| formula | symmetry | case | observed | theory | remark | E_f [eV per atom] |
|---|---|---|---|---|---|---|
| Hf3WO8 | P1, #1 | - | - | AM05 | doubtful: it includes the strain energy of another functional's geometry | -3.02 |
| Co4NiCu | Cm, #8 | - | - | GGA-PBEsol | doubtful: it includes the strain energy of another functional's geometry | 0.07 |
| TiGe2O6 | C222, #21 | - | - | GGA-PBE | - | -2.07 |
| CuCrTe2 | P-4m2, #115 | - | - | PET-OMat-S (machine-learned potential) | doubtful: it includes the strain energy of another functional's geometry | -0.07 |
| YRe2SiC | Cmcm | - | - | GGA-PBEsol | - | -0.49 |
| ordered GeSe0.5Te0.5 | P21/m, #11 | free-standing 2D crystal, layer number N = 1 | - | GGA-PBEsol | doubtful: it includes the strain energy of another functional's geometry | -0.06 |
| SiO2 | P21, #4 | - | SiO2 (phase not stated): formation enthalpy = -910.9 kJ/mol (298.15 K, solid) | GGA-PBE | - | -2.69 |
| TiGeSi | C2/c, #15 | - | - | GGA-PBEsol | - | -0.57 |
| Cd2Hg3Se2Te3 | Cm, #8 | - | - | MACE-MPA-0 (machine-learned potential) | - | -0.34 |
| erlichmanite (OsS2) | - | - | formation enthalpy = -34.9 kcal/mol, or -0.504 eV/atom (298 K) | GGA-PBEsol | - | -0.51 |
| NbTiS4 | Pmn21, #31 | - | - | PET-MAD-S 1.6 (machine-learned potential) | - | -1.26 |
| CsCl-type IrGa | Pm-3m | - | formation enthalpy = -86.6 kJ/mol (298 K, direct synthesis calorimetry) | PET-OMat-S (machine-learned potential) | - | -0.38 |
| NaCl-type LiH | - | - | formation enthalpy = -21.6 kcal/mol, or -0.468 eV/atom (298 K, calorimetry) | DFT-LDA | doubtful: it includes the strain energy of another functional's geometry | -0.54 |
| In3Al2As4Sb | R3m, #160 | - | - | GGA-PBE | - | -0.25 |
| Ga3AsP2 | Cmc21, #36 | - | - | GGA-PBEsol | - | -0.36 |
| WSSe | P-3m1, #164 | free-standing 2D crystal, layer number N = 1 | - | PET-OMat-S+D3(BJ) (machine-learned potential) | - | -0.65 |
| ZrMoWN3 | Cmc21 | - | - | BLYP | doubtful: it includes the strain energy of another functional's geometry | -0.80 |
| NbMo2WSe8 | Pmm2, #25 | - | - | PBE+D3(BJ) | - | -0.69 |
| Ba3SrH6N2Se12 | P-6 | - | - | PBE+D3(BJ) | doubtful: it includes the strain energy of another functional's geometry | -0.48 |
| In2GaN3 | Cm | - | - | GGA-PBE | - | -0.03 |
| In3Te2S | - | free-standing 2D crystal | - | GGA-PBEsol | - | -0.35 |
| CrMoN2 | P63/mmc | - | - | revPBE | doubtful: it includes the strain energy of another functional's geometry | -0.47 |
| monoclinic BaBiO3 | C2/m, #12 | - | - | GGA-PBE | - | -1.84 |
| MnCo2Pd | P4mm, #99 | - | - | MACE-MPA-0 (machine-learned potential) | - | 0.03 |
| clinopyroxene MgGeO3 | - | - | MgGeO3 (phase not stated): formation enthalpy = -1208.3 kJ/mol, or -2.5046 eV/atom (298 K) | PBE+D3 | doubtful: it includes the strain energy of another functional's geometry | -2.22 |
| CdMg2ZnSe2Te2 | Cmm2, #35 | - | - | GGA-PBE | - | -0.79 |
| Ta2Mo2O11 | R-3m | sheet, 1 layer | - | GGA-PBE | doubtful: it includes the strain energy of another functional's geometry | -2.39 |
| Cd3HgZn4Se8 | R3m, #160 | - | - | MACE-MPA-0 (machine-learned potential) | - | -0.60 |
| orpiment (As2S3) | - | free-standing 2D crystal, layer number N = 1 | - | rev-vdW-DF2 | - | -0.12 |
| InGa3Al3P7 | Cm, #8 | - | - | PBE+D3 | doubtful: it includes the strain energy of another functional's geometry | -0.51 |
| HfO2 | Pbca, #61 | - | HfO2 (phase not stated): formation enthalpy = -3.965 eV/atom | MS2 | doubtful: it includes the strain energy of another functional's geometry | -3.72 |
| PdAu | R-3m | - | - | PET-MAD-S 1.6 (machine-learned potential) | - | -0.05 |